Calculated properties

At the DFT-r2SCAN level, cubic KNaPtH6 in F-43m, cubic shows a formation energy of -0.44 eV atom⁻¹.

At the DFT-PBE level, the (001) surface of RbNi2P2 in I4/mmm (another cut, no spin) shows a surface energy σ of 0.46 J/m².

At the DFT-PBE level, rock-salt scandium monoxide(100) surface shows a workfunction of 2.08 eV.

According to DFT-r2SCAN, hexagonal Y2Al3C3N in P-6m2, hexagonal has a formation energy of -0.69 eV atom⁻¹.

At the r2SCAN+rVV10 level, trigonal ZnInIO6(10-10) surface in P321, trigonal shows an ionization energy (IE) calculated with a semilocal XC functional of 8.48 eV and an electron affinity (semilocal DFT) of 6.51 eV.

According to DFT-HSE06, orthorhombic K3Cu3SeS2 in Cmcm, orthorhombic has a computed lowest direct bandgap of 1.63 eV.

According to DFT-r2SCAN, Tm3Ni2In4 in P-62m has a formation energy of -0.47 eV atom⁻¹.

According to r2SCAN+rVV10, monoclinic Au3InBi in Pm, monoclinic has a total magnetic moment per atom of 0.00 μB per atom.

At the r2SCAN+rVV10 level, trigonal SrBNCl2 in P321, trigonal shows a mass density of 2.68 g/cm3, an energy above the convex hull of competing phases of 76 meV atom⁻¹ and a cohesive energy of 5.38 eV atom⁻¹.

According to DFT-PBEsol, Si(111) with coverages θ_I = 2/3 and θ_H = 1/3 at strain ε = +1% (remark: counted from the hydrogen-terminated face) has an induced surface stress of -0.425 N/m.

According to DD-r2SCANH with spin-orbit coupling, orthorhombic LaLuAl2O6 in Pmn21, orthorhombic has a computed band gap of 7.83 eV.

At the r2SCAN+rVV10 level, tetragonal barium imide in I4mm, tetragonal shows a computed lowest direct bandgap of 1.95 eV.

At the r2SCAN+rVV10 level, rock-salt ruthenium monohydride(311) surface shows a surface energy σ of 2.22 J/m².

According to r2SCAN+rVV10, tetragonal HfGeTe in P4/nmm, tetragonal has an average volume per atom of 22.9 Å³/atom. When it is measured, the volume is 21.22 Å³/atom (diffraction).

According to DFT-r2SCAN, rhombohedral ThFeH6 in R-3m, rhombohedral has a formation energy of -0.42 eV atom⁻¹.

At the DFT-r2SCAN level, hexagonal calcium magnesium silicide in P-62m, hexagonal shows a total magnetic moment per atom of 0.00 μB per atom.

According to learned potential, on a structure that it relaxed and DFT didn't, orthorhombic TaRhTe4(001) surface in Pmn21, orthorhombic has a MLIP adsorption energy of O (MLIP-relaxed structure, no DFT relaxation) of 1.89 eV, an E_ads of CO (MLIP energy and geometry, no DFT relaxation) of -0.12 eV and an E_ads(O) − E_ads(CO) (ML potential energies and geometry, not DFT-relaxed) of 2.00 eV.

At the r2SCAN with independent particles and HSE06's gap level, orthorhombic NaVO2(OH)2 in Fdd2, orthorhombic (gap: HSE06, wavelength: 589, thickness: 500) shows a polarization anisotropy of the absorption onset of 0.35 eV, an α(589 nm) of 0.00 per μm, a theoretical maximum solar cell efficiency for a film 500 nm thick of 0.0 %, an ε_∞ (IPA) of 3.17 and a V-number of 31.0.

At the r2SCAN+rVV10 level, orthorhombic LaCrSe3 in Pnma, orthorhombic shows an average volume per atom of 22.4 Å³/atom.

According to DFT-PBE, Al with 0.24% Ca, 60 nm grains and Σ5(310) boundaries has a segregation energy ΔE_seg of -1.51 eV.

At the LDA level, ZrN on 1.8 nm HfO2 and 0.7 nm SiO2, cap plane with 1 Zr, oxygen plane with 3 N, contact plane with 2 Hf and 2 Sc, second plane with 2 C shows a transistor threshold voltage V_TH of -0.181 V, an effective work function of 4.02 eV and an ideal work of adhesion of 7.67 J/m².

According to DFT-r2SCAN, orthorhombic CaY2Pd in Pnma, orthorhombic has a maximum local magnetic moment of 0.06 Bohr magnetons, a magnetization of 0.05 T, a Fermi-level spin polarization magnitude of 20 % and a magnetic energy difference ΔE = E_other − E_FM (lowest-energy other order) of 18 meV per magnetic atom.

At the HSE (33% exact exchange) defect energies in mass action level, GaAs, doped with 10^19.6 cm⁻³ Be, grown at 900 °C with anion share 0.62 and 10^−1 bar of hydrogen, annealed at 725 °C shows a log10 of the free hole concentration p in cm⁻³ of 19.60, a log10 of the solubility limit in cm⁻³ of 20.07 and a thermodynamic supersaturation of -0.238 eV.

According to DFT-r2SCAN, SrCaPd2 in Fm-3m has a formation energy of -0.57 eV atom⁻¹.